DFT results

When trigonal In2AlP2As (#156) (-0.8% (0001) biaxial strain) is calculated with LAK, the calculated E_g (direct) is 1.543 eV.
Measurements on BaMoO4 (I41/a) find a band gap of 4.43 eV (Urbach fit of absorption edge). We ran GW (G₀W₀@HSE06) on scheelite-type BaMoO4 and found that its calculated E_g (direct) is 6.955 eV.
When monoclinic Tl2Cu2ZrSe4 (#12) (-1% (001) biaxial strain) is calculated with r²SCAN, the calculated E_g (direct) is 0.206 eV.
When monoclinic C3H9ClSn (#11) is calculated with r2SCAN+D3(BJ), the calculated E_g (direct) is 5.201 eV.
We ran HSE06+D3 on monoclinic KSbI4 (#12) (+0.75% (100) biaxial strain) and found that its calculated E_g (direct) is 2.204 eV, its total energy per atom referenced to zero strain is 0.311 meV per atom and its mean in-plane normal stress in the tension-positive convention is 0.158 GPa.
We ran r²SCAN on Ag6Ge2O7 (P21) (+2% uniaxial strain along [001]) and found that its calculated E_g (direct) is 0.410 eV.
When trigonal BaMgAg2V2O8 (#147) is calculated with N12-SX, the calculated E_g (direct) is 4.414 eV.
We ran r²SCAN on tetragonal Al5As4Bi (#82) and found that its calculated E_g (direct) is 1.915 eV.
When rhombohedral LaF2I (#166) (+3% (0001) biaxial strain) is calculated with LDA, the calculated E_g (direct) is 2.875 eV.
We ran vdW-DF3-opt2 on As4GeS8 (F-43m) (at 4.5 GPa) and found that its calculated E_g (direct) is 1.337 eV.
In the lab, LiTaO3 (R3c) shows a smallest direct gap of 4.9 eV (298 K). When cubic LiTaO3 (#227) is calculated with PBEsol, the calculated E_g (direct) is 3.093 eV.
Measurements on Sc2O3 (Ia-3) find a band gap of 5.7 eV. When orthorhombic Sc2O3 (#61) is calculated with PBEsol, the calculated E_g (direct) is 3.975 eV.
We ran r²SCAN on tetragonal RbKSc2Sb2O (#107) (remark: doubtful: the gap is so narrow that the bands may be crossed or inverted) and found that its calculated E_g (direct) is 0.094 eV.
When rhombohedral ZnAlPSe (#160) is calculated with HSE06, the calculated E_g (direct) is 3.085 eV and the harmonic average of the effective mass of holes over crystal directions is 0.326 m_e.
We ran HSE12s on rhombohedral RbAlBiH (#160) and found that its calculated E_g (direct) is 1.273 eV.
Measurements on unstrained PtS (P42/mmc) find an optical gap of 0.8 eV (298 K). When tetragonal PtS (#131) (-0.75% (001) biaxial strain) is calculated with GW (G₀W₀@PBE), the calculated E_g (direct) is 1.156 eV.